crystal; space group; system; functional; result; measured
monoclinic Pb₅Zr₈C₆; P2/m; -; DFT-r2SCAN; "theoretical density 8.35 g/cc; formation energy with respect to competing phases 52 meV atom⁻¹; cohesive energy 6.26 eV per atom; density of states at the Fermi level 0.24 per eV per atom"; -
rhombohedral CaBaLiRbH₆; R3; -; DFT-r2SCAN; total magnetic moment per atom 0.00 μB per atom; -
MgTaNbO6; Cm; -; r2SCAN0; heat of formation -3.09 eV per atom; -
monoclinic Mo₂TlO₅(100) slab; C2/m; -; DFT-r2SCAN; work function 2.94 eV; -
monoclinic Ir₃CoTc₆; P2₁/m; -; DFT-r2SCAN; "rigidity modulus 191 GPa; E 480 GPa"; -
rhombohedral MgCu₂Te₂; R-3m; -; the study of doping limits (r2SCAN, against HSE06's band edges); "p-type pinning energy relative to the VBM -0.34 eV; CBM energy minus n-type Fermi-level pinning energy 1.41 eV"; -
monoclinic Ti₁₂Na₇O₂₈; Pm; -; DFT-r2SCAN; "rigidity modulus 42 GPa; E 109 GPa"; -
rhombohedral Lu₂Te₃; R-3m; -; r2SCAN+D4; "theoretical density 7.31 g/cc; formation energy with respect to competing phases 72 meV atom⁻¹"; Lu2Te3 (orthorhombic, Fddd): density 7.8 g/cm³ (298 K)
monoclinic La₅KC₂Cl₁₀; P2₁/c; -; r2SCAN+rVV10; total magnetic moment per atom 0.00 μB per atom; -
orthorhombic CuY₂O₄(311) slab; Cmce; -; r2SCAN+U+rVV10; surface energy σ 1.31 J/m^2; -
LuPa3N4; P4/nmm; (001) surface; DFT-r2SCAN; work function 1.63 eV; -
La2MgSiO6; R-3; -; a hybrid's calculation of manganese's light (HSE06 ΔSCF on r2SCAN+U's structure, scaled to measurement); emission energy E_em of Mn²⁺ 1.53 eV; -